Simulation summary

* Cs2KCrBrCl5 [I4mm]: BEEF-vdW average volume per atom 33.5 A^3/atom
* ordered Zr0.5Hf0.5SeTe [P2/m], +1.5% [100] uniaxial strain: r²SCAN+rVV10+SOC average volume per atom 28.7 A^3/atom
* AuRh7 [Fm-3m]: PET-OMat-S (machine-learned potential) average volume per atom 14.5 A^3/atom
* GaInZnO4 [Imma]: DFT (PBEsol) average volume per atom 11.6 A^3/atom
* SnInMgSb [P4mm], +0.75% [001] uniaxial strain: r²SCAN-L average volume per atom 26.3 A^3/atom
* TiPb2SiO6 [P4/mmm]: DFT (PBEsol) average volume per atom 11.2 A^3/atom
* rutile-type RuO2, ε_biax = -0.5% in the (110) plane: DFT (PBEsol) average volume per atom 10.2 A^3/atom; vs observed: unstrained RuO2 (P42/mnm): volume 10.46 Å³/atom (diffraction)
* monoclinic benzene (C6H6) [P21/c], at 2 GPa: HSE06+D3 average volume per atom 8.3 A^3/atom; vs observed: C6H6 (P21/c) at ambient pressure: volume 8.58 Å³/atom (296 K, diffraction)
* PbCsGeO3F [P-6m2]: HSE06 hybrid DFT average volume per atom 21.6 A^3/atom
* AlGa2Ni4Lu [R-3m], ε_biax = +1% in the (10-10) plane: r2SCAN meta-GGA average volume per atom 13.9 A^3/atom
* ordered IrCoSi0.75Ge0.25 [Pm]: PET-OMat-S (machine-learned potential) average volume per atom 12.6 A^3/atom
* GaAuSc [Imm2]: r2SCAN meta-GGA average volume per atom 18.4 A^3/atom
* ScIn3AlN5 [Imm2]: HSE06 hybrid DFT average volume per atom 14.1 A^3/atom
* ordered AsSbSe1.5Te1.5 [Pm]: r2SCAN meta-GGA average volume per atom 28.0 A^3/atom
* TiS2Br2 [C2/m]: r²SCAN+D3(BJ) average volume per atom 23.9 A^3/atom
* TiHf2Mg2 [I4/mmm]: PET-OMat-S (machine-learned potential) average volume per atom 21.3 A^3/atom
* C13H16Ru [P212121], under an applied pressure of 8 GPa: r²SCAN+D3(BJ) average volume per atom 6.6 A^3/atom; vs observed: C13H16Ru (P212121) at ambient pressure: volume 8.90 Å³/atom (150 K, diffraction)
* AgLaBaS3 [Cmcm]: r2SCAN meta-GGA average volume per atom 26.3 A^3/atom
* ZnAgCuBr4 [P1], P1 ordered phase, 67% dissimilar pairs: DFT (PBEsol) average volume per atom 26.5 A^3/atom
* BSe [P-3m1]: r²SCAN+D3(BJ) average volume per atom 16.4 A^3/atom
* AlMn3Ta2 [P4/mmm], ε_biax = -3.6% in the (110) plane: MACE-MPA-0 (machine-learned potential) average volume per atom 13.2 A^3/atom
* C4Cl4S3 [P-1]: r²SCAN+rVV10 average volume per atom 20.4 A^3/atom; vs observed: volume 21.18 Å³/atom (180 K, diffraction)
* ordered NbAs0.5P0.5 [Cm], +1.5% [001] uniaxial strain: r2SCAN meta-GGA average volume per atom 16.8 A^3/atom
* AuKSe2 [P4/mbm]: MS1 average volume per atom 28.9 A^3/atom; vs observed: volume 27.16 Å³/atom (diffraction)